time-dependent LDA run on MoTc2C2 (No. 194) finished: main EELS peak energy (TDDFT) = 28.4 eV
r²SCAN run on Mg8Cu8GaSn7 (No. 216) finished: reflectance contrast between polarisations at 633 nm = 0 points, a* − b* = 69
r²SCAN+U run on Fe2Mo3O8 (No. 186) finished: largest atomic magnetic moment = 3.45 μB, saturation magnetization = 0.00 T, energetic preference for ferromagnetism over the lowest-lying alternative ordering = -8.3 meV per magnetic atom; vs expt.: ordered moment 4.6 μB (for Fe, 4.2 K, neutron powder diffraction)
HSE06 run on ZnThN2 (No. 62) finished: theoretical band gap E_g = 1.8 eV
r²SCAN+rVV10 run on (111) SbNOF6 surface (No. 1) (remark: may be polar) finished: E_surf = 0.3 J m⁻²
r²SCAN run on Cs3Bi2NbV2O12 (Cc), temperature: 300 finished: lattice thermal conductivity along the most conductive direction at 300 K (BTE, r2SCAN) = 0.79 W m-1 K-1, direction-averaged phonon thermal conductivity of the isotopically pure crystal at 300 K from the Boltzmann transport equation with r2SCAN = 0.63 W m-1 K-1, four-phonon scattering fraction for heat-carrying modes at 300 K from the Boltzmann transport equation with r2SCAN = 19.8 %, κ-weighted median phonon MFP (r2SCAN, BTE, 300 K) = 7.1 nm, phononic thermal conductivity κ_ph parallel to the crystallographic a axis at 300 K from the BTE at the r2SCAN level = 0.53 W m-1 K-1, BTE-calculated b-direction phonon thermal conductivity κ_ph at 300 K in r2SCAN = 0.56 W m-1 K-1
r²SCAN, from the optical spectrum run on TaCrGe (No. 189) finished: intraband plasma energy ħω_p = 1.86 eV
Boltzmann equation in r²SCAN run on IrPS (No. 198), temperature: 300 finished: mean phonon thermal conductivity at 300 K calculated with the r2SCAN functional = 50.6 W m-1 K-1, worst-direction phonon thermal conductivity k_ph at 300 K (Boltzmann transport, r2SCAN) = 50.62 W m-1 K-1, κ_ph anisotropy ratio (max/min, 300 K, r2SCAN-BTE) = 1.00, mean phonon Γ/ω at 300 K (r2SCAN BTE) = 0.18 %, fractional contribution of intermode tunnelling to κ_ph at T = 300 K from the phonon Boltzmann equation in r2SCAN = 0.12 %
an optimally tuned hybrid (PBE-based) run on Ba2AgScO4 (P4/mmm) finished: tuned fraction of short-range exact exchange = 24.1 %, Wannier function spread (tuning orbital) = 2.16 Å²
r²SCAN+U+rVV10 run on Cs2MnZrTa2O6F6 (C2/m) finished: formation energy = -3.3 eV atom⁻¹
r²SCAN run on Be2GeS4 (I-4), (103) surface (remark: may be polar) finished: E_surf = 0.7 J m⁻²
r²SCAN run on Sc2Sn3TeO12 (No. 35) finished: average volume per atom = 12 Å³ per atom
Boltzmann equation in r²SCAN+U run on NbV3O10 (No. 75), temperature: 300 finished: orientation-averaged phonon thermal conductivity at T = 300 K from r²SCAN+U Boltzmann transport calculations = 3.77 W m-1 K-1, lattice thermal conductivity along the least conductive direction at 300 K (r2SCAN+U) = 1.88 W m-1 K-1, ratio of the largest to the smallest principal lattice thermal conductivity at 300 K in r2SCAN with a Hubbard U correction = 2.5, mean relative phonon linewidth at 300 K (r2SCAN+U) = 2.8 %, coherence fraction κ_C/κ_L at 300 K (r2SCAN+U, BTE) = 13.83 %
r²SCAN+rVV10 run on Ni2GeTe3 (No. 4) finished: average volume per atom = 20 Å³ per atom
r²SCAN run on BeAl31As32 (No. 215) finished: net magnetization = 0.0 μ_B/atom
strained cells' stresses (r²SCAN) run on SnGeS2 (No. 160), temperature: 900, bands: hse06, carriers: holes, doping: 19 finished: longitudinal elastic constant c_l (input to AMSET) = 28 GPa
DD-RSH-CAM with spin-orbit coupling run on MgTiAs2O6 (P3m1) finished: theoretical DD-RSH-CAM direct–fundamental gap difference E_g,dir − E_g = 0.65 eV
HSE06 run on CsHTe (No. 87) finished: theoretical band gap E_g = 3.0 eV
r²SCAN run on AlSnF5 (No. 4) finished: modulus of elasticity in shear = 24 GPa, Young modulus = 60 GPa
r²SCAN run on (111) AgCd3 surface (No. 139) finished: work function φ = 4.1 eV
r²SCAN with independent particles and HSE06's gap, at long wavelengths run on Ga3B17N18 (No. 38) finished: IPA birefringence Δn(0) in the static limit = 0.277, n(0) (IPA) = 1.67
r²SCAN run on (20-21) MAX-phase V2GaC surface finished: E_surf = 2.2 J m⁻²
HSE06 run on Li2BiAuO4 (I4/mcm) finished: theoretical band gap E_g = 1.4 eV
isotropic Eliashberg theory in r²SCAN run on TiVAl4B12 (No. 183) finished: r2SCAN-based critical temperature within the isotropic Migdal–Eliashberg formalism = 6.3 K
r²SCAN+U run on (010) Y4Cu2O7 surface (No. 12) finished: E_surf = 0.9 J m⁻²
Ziman's formula (on r²SCAN's electron-phonon coupling, with PBEsol's spin-orbit correction) run on LaThSbTe (No. 160), spin-orbit: if heavy finished: temperature coefficient of the phonon-limited resistivity at 300 K (r2SCAN, with any spin-orbit correction) = 0.341 % per K
r²SCANh run on CdAu2SiS4 (No. 122) finished: formation energy = -0.5 eV atom⁻¹
the Hubbard-I limit (on PBEsol, with multiplets scaled to measurement) run on neodymium niobate (NdNbO4) (No. 141) finished: valence of the f ion in the Hubbard-I limit = 3, Hubbard-I charge-transfer energy Δ_CT (filled bands → f shell) = 5.9 eV
r²SCAN run on niobium monoxide (NbO) (No. 221) finished: density ρ = 7.23 g/cm³, decomposition energy (negative if stable) = -51 meV per atom, E_coh per atom = 6.85 eV atom⁻¹, DOS at the Fermi level = 0.35 per eV per atom; vs expt.: density 7.3 g/cm³ (cubic, theoretical density), cohesive energy 7.3 eV per atom (heat of atomization of crystalline solid)
r²SCAN run on ilmenite-type calcium tin oxide finished: density ρ = 5.14 g/cm³, E_coh per atom = 5.26 eV atom⁻¹; vs expt.: CaSnO3 (perovskite type, Pnma): density 5.572 g/cm³ (X-ray cell volume)
r²SCAN run on (100) Ta10Co10AlGe9 surface (No. 81), ISPIN = 1 finished: E_surf = 2.8 J m⁻²
r²SCAN, from the optical spectrum run on LiSr2Ge6 (No. 38) finished: intraband plasma energy ħω_p = 5.47 eV